First-principles data

## Cd5Hg3Te8 (space group Pm), -1.5% biaxial strain in the (010) plane
DFT-LDA results
remark: doubtful: the gap is so narrow that the bands may be crossed or inverted
computed band gap: 0.02 eV

## S$_5$Se$_3$Sn$_4$ (space group Cm, No. 8), ordered, space group Cm, 54% unlike pairs
r2SCAN+D3(BJ) results
computed band gap: 1.12 eV
experiment: SnS1.25Se0.75 (alloy, P-3m1): optical gap = 1.71 eV (300 K, piezoreflectance)